## ScNbN2Br2 [P-6m2]
DFT-PBEsol results
mean atomic volume: 18 Å3/atom

## AlTaO4 [Cmmm], at 6 GPa
DFT-PBEsol results
mean atomic volume: 10 Å3/atom
experimental value: AlTaO4 (C2/m) at ambient pressure: volume 11.73 Å³/atom (diffraction)

## GeTiO<sub>4</sub> [F-43m]
DFT-r2SCAN results
mean atomic volume: 23 Å3/atom

## PdSn4 [Ccce]
PET-OMat-S (machine-learned potential) results
mean atomic volume: 25 Å3/atom
experimental value: volume 23.55 Å³/atom (diffraction)

## ordered ZrSe<sub>1.5</sub>S<sub>0.5</sub> [Cm]
PBE+D3(BJ) results
mean atomic volume: 24 Å3/atom

## ordered Zn<sub>0.5</sub>Hg<sub>0.5</sub>Cl<sub>2</sub> [P-4m2]
PBE+D3(BJ) results
mean atomic volume: 26 Å3/atom

## ordered Bi<sub>2</sub>Se<sub>1.5</sub>Te<sub>1.5</sub> [Pm]
GFN1-xTB (tight binding) results
mean atomic volume: 27 Å3/atom

## PtZnGe<sub>2</sub> [P-3m1]
DFT (LDA) results
mean atomic volume: 17 Å3/atom

## Mn2PtGa [Pmmm], +1% uniaxial strain along [010]
DFT-PBEsol results
mean atomic volume: 14 Å3/atom

## wurtzite CdTe [P63mc], -3% biaxial strain in the (0001) plane
DFT (LDA) results
mean atomic volume: 32 Å3/atom
experimental value: unstrained CdTe (F-43m): volume 34.01 Å³/atom (diffraction)

## ordered Zr<sub>0.4</sub>Ti<sub>0.6</sub>N [I4/mmm], (001) plane strained biaxially by +1.5%
RPBE results
mean atomic volume: 11 Å3/atom

## SrMgF<sub>4</sub> [Cmc2<sub>1</sub>], (001) plane strained biaxially by -1%
DFT-PBE results
mean atomic volume: 14 Å3/atom
experimental value: unstrained SrMgF4 (P21): volume 13.31 Å³/atom (298 K, diffraction)